DFT results

ZnAlPS (space group R3m), compare: mixture | GGA-PBEsol | V0 (PBEsol): 19.82 Å^3/atom | formation energy calculated with the PBEsol functional: -0.706 eV atom⁻¹
monoclinic SrMn3Al9 (space group No. 12) | r²SCAN | middle principal plasma frequency normalised by the highest: 0.98 | solar absorptance αs (flat surface): 38 % | luminous transmittance in daylight (200 nm film): 0.00 % | localised surface plasmon Q factor (−ε1/ε2) for 555 nm light: 0.09 | optical reflectance for 555 nm light: 58 % | polarization-dependent reflectance difference (555 nm): 4 points
tetragonal SrTiN2 (space group No. 129) | PBEsol, with HSE06's band energies | hole transport relaxation time τh: 25 fs | c-axis hole mobility (tetragonal, trigonal or hexagonal crystal): 26 cm2/V·s | hole mobility along the highest-mobility axis (full matrix elements): 82 cm2/V·s | magnitude of the thermoelectric power α for hole doping of 10¹⁸ cm⁻³ within that model: 550 μV/K | density of states effective mass m*d of holes from HSE06 bands: 1.36 m_e | basal-plane electron mobility (tetragonal, trigonal or hexagonal crystal): 290 cm2/V·s
MgFeTi4O10 (space group Amm2) | r2SCAN+U | largest atomic magnetic moment: 3.40 Bohr magnetons | Js: 0.00 T | E(lowest non-FM order) − E(FM): -12 meV per magnetic atom
monoclinic Ag2Ga2TeS3 (space group No. 5) | the Bethe-Salpeter equation for an X-ray absorption spectrum (on r2SCAN's bands) (remark: at one of S's 2 sites) | X-ray absorption cross section at the first maximum of the sulfur K edge from the Bethe–Salpeter equation: 0.25 Mb
tetragonal MgTaN2 (001) (space group No. 141) | r²SCAN | surface energy σ: 1.3 J/m^2
orthorhombic AgScSe2 (space group No. 19) | Boltzmann equation in r2SCAN | r2SCAN BTE coherent share of κ_lat at room temperature: 40.88 % | max-to-min anisotropy ratio of the phonon thermal conductivity at room temperature from r²SCAN BTE calculations: 1.44 | smallest principal value of the lattice thermal conductivity tensor at room temperature from the Boltzmann transport equation with r²SCAN: 0.63 W/(m K) | mean phonon Γ/ω at room temperature (r2SCAN BTE): 7.72 % | direction-averaged lattice contribution to the thermal conductivity at room temperature from Boltzmann transport theory at the r2SCAN level: 0.80 W/(m K)
tetragonal ScCoNiSi3 (001) (space group No. 139), without spin polarization | r²SCAN | work function Φ: 5.2 eV
tetragonal Cu2InAlSe4 (space group No. 82) | HSE06 | calculated E_gap: 1.5 eV
monoclinic CaNb4O8 (space group No. 8) | HSE06 | E_form: -2.7 eV atom⁻¹
zinc-blende GaAs (space group F-43m) | r2SCAN+rVV10 | E_form: -0.4 eV atom⁻¹; vs expt.: formation enthalpy = -87.8 kJ/mol (at 298 K, by tin solution calorimetry)
monoclinic Nb2Cr2C3 (space group No. 12) | r²SCAN | middle principal plasma frequency normalised by the highest: 1 | solar absorptance αs (flat surface): 44 % | luminous transmittance in daylight (10 nm film): 22 % | localised surface plasmon Q factor (−ε1/ε2) for 633 nm light: 0.00 | optical reflectance for 633 nm light: 53 % | polarization-dependent reflectance difference (633 nm): 5 points
CaCu5-type SrCu5 (space group No. 191) | r²SCAN | electron-phonon resistivity at room temperature along the direction of highest conductivity: 6.78 micro-ohm cm
orthorhombic tin tungstate | Boltzmann equation in r2SCAN | r2SCAN BTE coherent share of κ_lat at room temperature: 33.33 % | max-to-min anisotropy ratio of the phonon thermal conductivity at room temperature from r²SCAN BTE calculations: 1.17 | r2SCAN phonon thermal conductivity κph in the direction of poorest heat conduction at room temperature: 1.62 W/(m K) | mean phonon Γ/ω at room temperature (r2SCAN BTE): 6.81 % | direction-averaged lattice contribution to the thermal conductivity at room temperature from Boltzmann transport theory at the r2SCAN level: 1.72 W/(m K)
ilmenite-type zinc metatitanate, gap: own, wavelength: 589, thickness: 500 | r2SCAN with independent particles and r2SCANh's gap, at 589 nm | index of refraction at λ = 589 nm (if hν is below the direct bandgap): 2.30 | birefringence Δn at 589 nm for a photon energy below the direct gap: 0.170
orthorhombic iodosyl trifluoride (IOF3) (space group No. 19) | HSE06+D3 (remark: with a line 76% as strong at 649 cm⁻¹) | frequency of the most intense Raman mode above 50 cm⁻¹ calculated with HSE06: 788 1/cm
CdBeSe2 (space group Pna21) | HSE06 | calculated minimum vertical gap between the valence and conduction bands: 2.86 eV
orthorhombic Sr3Pd2As3 (001) (space group No. 63) | r²SCAN | surface energy σ: 0.7 J/m^2
rhombohedral magnesium hafnate (MgHfO3) (space group No. 148) | PBE0, of the electrons alone, at long wavelengths | linear birefringence: 0.118 | index of refraction (n): 1.883
cubic MgMo2O4 (space group No. 227), temperature: 300, mass of: Mg, mass: 40.1 | Boltzmann equation in r2SCAN+U, with Mg's mass set to 40.1 (remark: without scattering by spins) | b-axis κL at room temperature (r2SCAN+U, phonon BTE, one element's mass altered): 31.41 W/(m K) | c-axis lattice thermal conductivity at room temperature from the Boltzmann transport equation in r2SCAN+U with the atomic mass of one element modified: 31.41 W/(m K)
orthorhombic LaSiH (space group No. 63) | HSE06 | net magnetization: 0.0 Bohr magnetons per atom
Mg2Pd3In (space group R-3m) | G0W0 from r2SCAN | hot-electron lifetime at 2 eV (G0W0): 7.3 fs | G0W0 electron inelastic scattering length at 2 eV: 6.6 nm | G0W0 electron inelastic scattering length at 5 eV: 2.3 nm | τh at 2 eV (G₀W₀): 8.3 fs | hole λ_inel (2 eV, G₀W₀): 2.1 nm
cubic V6AlGe (space group No. 200) | r²SCAN | density: 6.24 g/cm^3 | decomposition energy (negative if stable): 53 meV/atom | cohesive energy per atom: 4.72 eV atom⁻¹ | electronic DOS g(EF): 1.09 per eV per atom
BiAl2Se4 (space group P4/nnc) | Boltzmann equation in r2SCAN+rVV10 | r2SCAN BTE coherent share of κ_lat at room temperature: 5.06 % | max-to-min anisotropy ratio of the phonon thermal conductivity at room temperature from r²SCAN BTE calculations: 2.00 | smallest principal value of the lattice thermal conductivity tensor at room temperature from the Boltzmann transport equation with r²SCAN: 2.45 W/(m K) | mean phonon Γ/ω at room temperature (r2SCAN BTE): 1.11 % | direction-averaged lattice contribution to the thermal conductivity at room temperature from Boltzmann transport theory at the r2SCAN level: 3.27 W/(m K)